Computed values

When HfTi2N3 (I4/mmm) is calculated with DFT-PBEsol, the mean density of states in a window of roughly ±0.2 eV centred on E_F is 0.363 states/eV per atom. When K3RbSeTe4 (Imm2) (-0.5% biaxial strain in the (001) plane) is calculated with DFT-HSE06, the calculated band-gap energy is 1.17 eV. When ZnPb3O4 (P4mm) (+1% uniaxial strain along [100], other dimensions held) is calculated with PBE+D3(BJ), the static dielectric constant ε_0 is 16.3. We ran DFT-PBE on Ba2ZrNbO6 (P4/mmm) and found that its mass density is 6.291 g/cc, its average nearest-neighbour interatomic distance is 2.247 Å, its lattice constant a is 4.181 Å, its lattice parameter c is 8.378 Å and its avg. NN distance at the Ba site (12 neighbors) is 2.958 Å. We ran DFT-PBEsol on zinc blende ZnS (F-43m) and found that its calculated band-gap energy is 2.08 eV. Experiment gives it a band gap of 3.68 eV (zinc blende, direct, bulk). When HfTi2V2N5 (R3m) (+1.6% biaxial strain in the (0001) plane, other dimensions held) is calculated with GFN1-xTB (tight binding) (remark: doubtful: it relaxed to a cell whose proportions differ from the given one's by over 8%), the strain energy E_s is 8.169 meV per atom and the average in-plane normal stress (+ tensile, − compressive) is 8.284 GPa. We ran PBE+D3(BJ) on W3MoS8 (P-6m2) (-0.75% biaxial strain in the (0001) plane) and found that its ε_⊥ (normal to the (0001) plane) is 0.252 %. When LiMgP (P4/nmm) is calculated with BLYP, the CBM effective mass is 0.48 mₑ. We ran DFT-PBEsol on YLuTa2O8 (P2) (+2.4% biaxial strain in the (010) plane) (remark: doubtful: two programs disagree under PBEsol) and found that its reciprocal of the direction-averaged inverse hole effective mass is 1.608 mₑ and its strain energy E_s is 13.62 meV per atom. When InSbPAs (Pmm2) (+1.5% biaxial strain in the (010) plane, other dimensions held) is calculated with DFT-PBEsol, the mean density of states in a window of roughly ±0.2 eV centred on E_F is 0.266 states/eV per atom, the strain energy E_s is 3.065 meV per atom and the average in-plane normal stress (+ tensile, − compressive) is 1.334 GPa. When CdZnTe2 (P3m1) (-1.5% biaxial strain in the (0001) plane) is calculated with DFT-HSE06, the calculated smallest valence-to-conduction band gap at the same k-point is 1.678 eV. We ran DFT-PBEsol on a sheet of Y2C2IBr (remark: doubtful) and found that its work function is 4.61 eV. When YSc2AlN4 (Cm) (-0.75% biaxial strain in the (100) plane) is calculated with DFT (LDA) (remark: doubtful: the gap is so narrow that the bands may be inverted), the CBM effective mass is 0.25 mₑ. When In4GaAl2P7 (R3m) (+3% uniaxial strain along [11-20]) is calculated with SevenNet-0+D3(BJ) (machine-learned potential), the atomic volume is 23.3 Å^3/atom. When CoPdGe2 (Pmn21) (+1.5% uniaxial strain along [100]) is calculated with DFT-PBEsol, the distance from palladium to the furthest atom in its first coordination sphere is 2.927 Å and the mean strain normal to the load axis is -0.606 %. When In3Ga3Se5Te (Cm) is calculated with PET-OMAD-S+D3(BJ) (machine-learned potential), the atomic volume is 25.9 Å^3/atom. We ran GLLB-SC on HfGe2TiO8 (Pmm2) and found that its calculated band-gap energy is 4.08 eV. We ran HSE06@PBE on PbHgTe2 (R3m) (+3.6% biaxial strain in the (0001) plane, other dimensions held) and found that its calculated smallest valence-to-conduction band gap at the same k-point is 0.867 eV. When CuRhAs (P-62m) is calculated with DFT-r2SCAN, the mean density of states in a window of roughly ±0.2 eV centred on E_F is 0.405 states/eV per atom. We ran DFT-PBE on MgCdPb2O6 (R3) and found that its atomic volume is 13.5 Å^3/atom. When ZrAg5Sn2 (Pmm2) is calculated with DFT-PBEsol, the mean density of states in a window of roughly ±0.2 eV centred on E_F is 0.440 states/eV per atom. When In2Hf2O7 (Fd-3m) (at 6 GPa) is calculated with DFT-r2SCAN, the calculated smallest valence-to-conduction band gap at the same k-point is 1.002 eV. When wurtzite copper(I) hydride is calculated with DFT-r2SCAN, the calculated band-gap energy is 0.75 eV. When MnNi2Ge2 (Cmcm) (-1% biaxial strain in the (100) plane) is calculated with DFT (LDA) (remark: doubtful), the lattice constant a is 3.998 Å, the cell parameter along the b axis is 6.604 Å, the lattice parameter c is 9.520 Å, the mass density is 8.392 g/cc, the average nearest-neighbour interatomic distance is 2.302 Å and the minimum distance from Mn to its nearest neighbors is 2.524 Å. We ran SevenNet-l3i5+D3(BJ) (machine-learned potential) on M'-yttrium tantalate (started as P2/c) and found that its enthalpy of formation is -3.31 eV per atom. Experimentally, it has a formation enthalpy of -2067 kJ/mol (M' monoclinic, powder, 298 K, oxide melt solution calorimetry with literature oxide enthalpies). When SnSi4Ge5 (I-4) (+2% uniaxial strain along [100]) is calculated with GFN1-xTB (tight binding), the CBM effective mass is 0.33 mₑ. We ran PET-MAD-S 1.6 (machine-learned potential) on Sr3MgPtO6 (R-3c) (-0.8% uniaxial strain along [1-100]) and found that its atomic volume is 13.5 Å^3/atom. When unstrained Sr3MgPtO6 (R-3c) is measured, the volume is 13.56 Å³/atom (293 K, diffraction). When Ca2FeSbO6 (P21/m) (+4.5% biaxial strain in the (100) plane) is calculated with DFT-PBE (remark: not the ground state), the atomic volume is 12.8 Å^3/atom. When ZrWN2 (P-3m1) is calculated with PET-OMat-S (machine-learned potential), the enthalpy of formation is -0.80 eV per atom. When K4CdP2 (R-3m) is calculated with PET-OMat-S (machine-learned potential), the lowest ω_opt(Γ) (< 0 if imaginary) is 49.31 cm⁻¹. We ran DFT-r2SCAN on NaMgAlO3 (C2/c) and found that its lattice constant a is 5.507 Å, its cell parameter along the b axis is 9.622 Å, its lattice parameter c is 5.540 Å, its mass density is 2.989 g/cc, its average nearest-neighbour interatomic distance is 1.878 Å and its interaxial angle β in the conventional cell is 112.2 deg. We ran rev-vdW-DF2 on BN (boron nitride) (P-6m2) (remark: doubtful) and found that its reciprocal of the direction-averaged inverse hole effective mass is 0.919 mₑ.